First-principles data

## CN4Ti2 (P-3m1)
DFT (PBEsol) results
average volume per atom: 10.3 Å^3/atom

## B4HfTi (Pmmm)
DFT (PBEsol) results
lowest zone-center optical phonon frequency (negative if imaginary): 239.2 cm⁻¹
λ: 0.111
electron mean free path λ (300 K): 40.51 nm

## LiSbF6 (Fm-3m)
DFT (PBEsol) results
electron effective mass m*: 1.02 mₑ

## boron phosphide (BP) (R-3m)
WC results
calculated E_g^dir: 2.357 eV
measured: BP (F-43m): smallest direct gap = 4.25 eV (film, photo- and electroreflectance)

## ZnIn2S2Se2 (P1)
MACE-MPA-0 (machine-learned potential) results
average volume per atom: 26.9 Å^3/atom

## Ga2GeMgN4 (I-42m)
r2SCAN+rVV10 results
m_h* (harmonic average over directions): 0.555 mₑ

## La2AsSe (P4/mmm)
DFT (PBEsol) results
bulk resistivity at room temperature: 19.5 uOhm cm

## Cd3S2Se4Zn3 (P3m1)
r2SCAN meta-GGA results
formation enthalpy: -0.80 eV per atom

## AlIn2N5Sc2 (R3m)
r2SCAN meta-GGA results
remark: doubtful
κ_l,avg (300 K): 6.444 W/m-K
κ_L,c(300 K): 4.926 W/m-K
average κ_L at 300 K (isotopically pure): 6.450 W/m-K

## distrontium cuprate (Sr2CuO3) (Immm)
r2SCAN meta-GGA results
bulk modulus: 108 GPa

## Hf2S (P63/mmc), -1.2% biaxial strain in the (10-10) plane
HSE12s+SOC results
calculated electronic band gap: 0.00 eV

## 1T-hafnium diselenide (P-3m1), +1.6% [1-100] uniaxial strain, lateral dimensions fixed
HSE06+D3 results
remark: without LO-TO splitting
highest optical phonon frequency at Γ: 224 cm⁻¹

## Cl4O4Sc3V (Fmm2)
r2SCAN0 results
net magnetization: 0.17 μB per atom

## TiNbC2 (R-3m)
DFT (PBEsol) results
phonon resistivity ρ_ph perpendicular to c at T = 300 K: 16.74 uOhm cm
phonon-limited resistivity along the c axis at 300 K: 15.92 uOhm cm
λ: 0.506
electron mean free path λ (300 K): 6.356 nm

## Au3Ag2In (P-6m2)
DFT (PBEsol) results
product of resistivity and electron mean free path along the c direction: 12.85 10⁻¹⁶ Ω m²

## BaO3 (Aea2), at 2.5 GPa
HSE06 hybrid DFT results
calculated electronic band gap: 4.56 eV

## ZrVRu2 (P4/mmm)
HSE06 hybrid DFT results
average volume per atom: 15.2 Å^3/atom

## Ta2Zr2Ru (I4/mmm), on the lattice of Ta2Nb2Ru
DFT (PBEsol) results
bulk resistivity at room temperature: 24.9 uOhm cm

## CoRh4 (I4/m)
DFT (PBEsol) results
near-Fermi-level density of states (DOS, window half-width ≈ 0.2 eV): 1.355 states/eV per atom
spin polarisation near the Fermi level: -1.59 %
G_Hill: 155.0 GPa
modulus of elasticity (Hill average): 390.6 GPa
elastic stiffness constant C11: 450.6 GPa
elastic stiffness constant C12: 166.3 GPa

## MoTa6W3 (Amm2)
SG4 results
average volume per atom: 16.8 Å^3/atom

## AlAsGaSb (Pmm2), -0.5% isotropic strain within the (001) plane
DFT (PBEsol) results
lowest zone-center optical phonon frequency (negative if imaginary): 61.84 cm⁻¹
κ_l,avg (300 K): 29.88 W/m-K
average κ_L at 300 K (isotopically pure): 30.34 W/m-K

## CMn3Pd (Pm-3m)
MACE-MPA-0 (machine-learned potential) results
remark: not the ground state
lowest zone-center optical phonon frequency (negative if imaginary): 130.6 cm⁻¹

## Co2NiAl3 (C2/m)
PET-OMat-S (machine-learned potential) results
lowest zone-center optical phonon frequency (negative if imaginary): 146.8 cm⁻¹

## Ga3Hg3S3SeTe2 (P31m)
HSE06+D3(BJ) results
formation enthalpy: -0.33 eV per atom